compound; space group; system; method; remark; result; experiment
CdZnTe₂; R3m; -; PBE+rVV10L; -; calculated min. direct gap 0.577 eV; -
Ge5Si2C3; Cm; at 4 GPa; DFT (PBEsol); -; atomic volume 13.5 Å³ per atom; -
beta-brass (ZnCu); Pm3̄m; -; WC; -; "density of electronic states g(E) within roughly 0.2 eV on either side of the Fermi level 0.239 states/eV per atom; mean carrier speed at the Fermi energy 13.19 10⁵ m/s"; -
CoPdGe; P4/nmm; -; LAK; -; "density of electronic states g(E) within roughly 0.2 eV on either side of the Fermi level 0.419 states/eV per atom; near-E_F spin polarization -73.40 %; maximum atom-resolved spin moment 1.176 μ_B"; -
alpha-BFO; -; (0001) biaxial strain, ε_∥ = +1.5%, ε_⊥ = 0; DFT (PBEsol); -; "mean nearest-neighbour (NN) spacing 2.018 angstrom; distance from bismuth to the closest atom in its first coordination shell 2.296 angstrom; distance from Bi to its farthest first-shell neighbor 2.484 angstrom"; -
V₄AlTe₈; F4̄3m; -; hybrid DFT (HSE06); -; net magnetization 0.54 μB per atom; -
W2MoSi6; C2/m; -; DFT (PBEsol); -; atomic volume 13.4 Å³ per atom; -
cubic K3Bi; Fm-3m; -; DFT (PBEsol); -; "lattice parameter a 8.534 angstrom; mass density 3.486 g/cm3; mean nearest-neighbour (NN) spacing 3.696 angstrom"; "a = 8.805 Å (powder X-ray diffraction); K3Bi (hexagonal, P63/mmc): density 2.98 g/cm³ (calculated density)"
ZrHf₃Si₂Ge₂; Pmm2; -; DFT (PBEsol); -; formation energy per atom -0.56 eV per atom; -
V₃GeTe₅Se; Fmm2; -; PBE0; doubtful: the k-points may have missed a band edge, or a crossing of bands; calculated electronic band gap 1.36 eV; -
InS (indium monosulfide); P6̄m2; 1.5 GPa; PBE0; -; calculated min. direct gap 2.255 eV; InS (orthorhombic, Pnnm) at ambient pressure: smallest direct gap 2.58 eV (single crystal, 10 K, optical absorption)
MnFePtCo5; Pmmm; -2% uniaxial strain along [010]; SCAN; -; "density of electronic states g(E) within roughly 0.2 eV on either side of the Fermi level 0.543 states/eV per atom; near-E_F spin polarization -43.18 %; maximum atom-resolved spin moment 3.596 μ_B"; -
Ga₃Sc₂AlPN₅; P3; -; DFT (PBEsol); -; CBM effective mass 0.44 m₀; -
Cd₂GeSiO₆; R3; -; GW (G0W0@PBE); -; calculated min. direct gap 3.796 eV; -
rock-salt ScBi; Fm-3m; -; DFT-LDA; -; "density of electronic states g(E) within roughly 0.2 eV on either side of the Fermi level 0.205 states/eV per atom; mean carrier speed at the Fermi energy 5.914 10⁵ m/s"; -
NaLiTaNbO₆; C2; (100) biaxial strain, ε_∥ = +2%, ε_⊥ = 0; HSE06@PBE; -; calculated electronic band gap 5.77 eV; -
AgAl₇; Pmmm; same cell size and shape as CuAl₇; DFT-LDA; -; density of electronic states g(E) within roughly 0.2 eV on either side of the Fermi level 0.400 states/eV per atom; -
BaPt₂S₃; P4₁2₁2; -; DFT-LDA; doubtful: it includes the strain energy of another functional's geometry; formation energy per atom -1.10 eV per atom; -
SnGeSi₄; Cm; uniaxially strained by +0.8% along [100]; DFT (r2SCAN); -; "lattice parameter a 11.22 angstrom; lattice parameter b 3.978 angstrom; lattice parameter c 13.23 angstrom; mass density 3.415 g/cm3; mean nearest-neighbour (NN) spacing 2.401 angstrom; distance from silicon to the closest atom in its first coordination shell 2.327 angstrom"; -
TaNbSi₂C₄; P3m1; P3m1 chemical order, 20% hetero-pairs; DFT (r2SCAN); -; calculated electronic band gap 0.00 eV; -
Fe3Co; Cmmm; -1.5% uniaxial strain along [010]; DFT (PBE); -; "lattice parameter a 2.858 angstrom; lattice parameter b 3.969 angstrom; lattice parameter c 8.057 angstrom; mass density 8.231 g/cm3; mean nearest-neighbour (NN) spacing 2.445 angstrom; distance from iron to the closest atom in its first coordination shell 2.445 angstrom"; -
Au₄InAgSn₆; P3m1; -; DFT (PBEsol); -; atomic volume 23.5 Å³ per atom; -
MnZn₃; Pm3̄m; -; DFT (PBEsol); not the ground state; atomic volume 13.0 Å³ per atom; volume 14.38 Å³/atom (diffraction)
LiNaClBr; R3m; +1.5% (0001) biaxial strain; PET-OMat-S (machine-learned potential); -; atomic volume 22.5 Å³ per atom; -
VWN₂; Imm2; uniaxially strained by -1% along [100]; DFT (r2SCAN); -; "lattice parameter a 2.789 angstrom; lattice parameter b 5.513 angstrom; lattice parameter c 4.872 angstrom; mass density 11.65 g/cm3; mean nearest-neighbour (NN) spacing 2.120 angstrom; distance from nitrogen to the closest atom in its first coordination shell 2.120 angstrom"; -
LiBiWO₆; Imma; -; DFT (r2SCAN); -; atomic volume 15.8 Å³ per atom; -
Zr3HfTi4Si8; Pmm2; -; DFT (r2SCAN); -; calculated electronic band gap 0.00 eV; -
γ-CuTi-type ZrAg; -; -1.5% (100) biaxial strain; DFT (PBEsol); without LO-TO splitting; ω_max(Γ) 217 cm^-1; -
HfNb₂V₃N₆; P3m1; uniaxially strained by -1% along [112̄0]; DFT (PBE); -; atomic volume 9.8 Å³ per atom; -
SnO₂ (stannic oxide); P3₂21; -; DFT (PBE); -; energy relative to the P6222 phase -70.80 meV per atom; -
Ga₄AsSb₃; Amm2; -; DFT (PBEsol); -; atomic volume 27.1 Å³ per atom; -
Rb₆PAs; P6̄m2; -; PET-OMat-S (machine-learned potential); without LO-TO splitting; ω_max(Γ) 129 cm^-1; -